{"formula": "Mo₆IrAl", "sg": "P4/mmm", "xc": "SCAN", "theoretical band gap [eV]": 0.00}
{"formula": "Hg₄SSeTe₂", "sg": "I4̄2m", "xc": "HSE12+SOC", "remark": "doubtful: the k-points may have missed a band edge, or a crossing of bands", "theoretical band gap [eV]": 0.18}
{"formula": "Ga₃As₂Sb", "sg": "P3m1", "xc": "SCAN+rVV10", "formation energy [eV per atom]": -0.25}
{"formula": "Ti2TaLi", "sg": "P4/mmm", "case": "on the lattice of Ti2TaZn", "xc": "r²SCAN", "density of states within about 0.2 eV of the Fermi level [states/eV per atom]": 1.329, "mean Fermi velocity [10⁵ m/s]": 2.532, "Drude plasma energy (mean over directions) [eV]": 4.292, "Drude plasma energy (in the basal plane) [eV]": 4.562, "Drude plasma energy (along c) [eV]": 3.695, "resistivity times mean free path, ρλ (mean over directions) [10⁻¹⁶ Ω m²]": 8.791}
{"formula": "ScMgAu₂", "sg": "P4/mmm", "xc": "PET-OMat-S (machine-learned potential)", "bulk modulus [GPa]": 85}
{"formula": "Ba₂RuZnO₆", "sg": "Fm3̄m", "case": "under uniaxial strain of +1% in the [111] direction", "xc": "HSE", "remark": "not the ground state; doubtful: the run may have ended in a false, metastable or unconverged electronic or spin state", "density of states within about 0.2 eV of the Fermi level [states/eV per atom]": 0.315, "energy relative to the unstrained cell [meV/atom]": -4.793}
{"formula": "full-Heusler MnCo₂Sb", "xc": "LDA", "magnetic moment [μB per atom]": 1.33}
{"formula": "InGa₄N₃Sb₂", "sg": "R3m", "xc": "SevenNet-l3i5 (machine-learned potential)", "formation energy [eV per atom]": 0.00}
{"formula": "LuCuSe₂", "sg": "C2/m", "xc": "r²SCAN", "remark": "without LO-TO splitting", "highest zone-center phonon [cm⁻¹]": 211}
{"formula": "BaLaZn₂Si₂", "sg": "P3̄m1", "xc": "GGA-PBEsol", "bulk modulus [GPa]": 64}
{"formula": "KAlSeTe", "sg": "I2₁2₁2₁", "case": "uniaxially strained by +3.6% along [010], zero transverse strain", "xc": "r2SCAN+SOC", "energy relative to the unstrained cell [meV/atom]": 6.787, "uniaxial stress, positive in tension [GPa]": 1.775}
{"formula": "Li2YInSeS3", "sg": "Pm", "xc": "GW (G0W0 from r2SCAN)", "theoretical band gap [eV]": 2.15}
{"formula": "KHf₂N₃", "sg": "P3̄m1", "xc": "GGA-PBEsol", "remark": "without LO-TO splitting", "highest zone-center phonon [cm⁻¹]": 634}
{"formula": "In₂AlAs₂Sb", "sg": "I4̄m2", "case": "at p = 1.5 GPa", "xc": "PET-MAD-S 1.6 (machine-learned potential)", "volume [Å³ per atom]": 27.7}
{"formula": "In2GaAlSe4", "sg": "C2", "case": "+3% biaxial strain in the (001) plane", "xc": "r²SCAN", "lattice constant a [Å]": 10.20, "lattice constant b [Å]": 8.923, "lattice constant c [Å]": 7.151, "density [g/cm³]": 4.678, "mean distance to the nearest neighbour [Å]": 2.594, "shortest distance from Ga to its first shell of neighbours [Å]": 2.421}
{"formula": "carborundum (SiC)", "sg": "P4̄m2", "xc": "SCAN", "remark": "doubtful: it includes the strain energy of another functional's geometry", "formation energy [eV per atom]": 0.57, "measured": "SiC (β, cubic, F-43m): formation enthalpy -65.3 kJ/mol (298 K)"}
{"formula": "GaNbF₆", "sg": "Fm3̄m", "xc": "GGA-PBEsol", "bulk modulus [GPa]": 19}
{"formula": "SrGeSe₂", "sg": "Cm", "xc": "vdW-DF-C09", "formation energy [eV per atom]": -1.26}
{"formula": "LiBa2NS", "sg": "P4/mmm", "xc": "r2SCAN+D3(BJ)", "density of states within about 0.2 eV of the Fermi level [states/eV per atom]": 0.096}
{"formula": "HfZrS₄", "sg": "P2/m", "case": "under uniaxial strain of -1% in the [010] direction", "xc": "HSE06+D3", "longest distance from Zr to its first shell of neighbours [Å]": 2.559, "mean transverse strain [%]": 0.181}
{"formula": "LiYNiSi", "sg": "F4̄3m", "xc": "rSCAN", "theoretical smallest direct gap [eV]": 1.044}
{"formula": "seifertite (silicon dioxide)", "sg": "Pbcn", "xc": "MACE-MPA-0+D3(BJ) (machine-learned potential)", "volume [Å³ per atom]": 7.8, "measured": "SiO2 (P3221): volume 12.56 Å³/atom (diffraction)"}
{"formula": "SrMgAu2Ga2", "sg": "P-3m1", "xc": "PET-OMAD-S (machine-learned potential)", "lowest optical phonon at the zone centre (negative if imaginary) [cm⁻¹]": 55.24}
{"formula": "W₃Mo₂Ru", "sg": "P4/mmm", "xc": "MS0", "formation energy [eV per atom]": 0.10}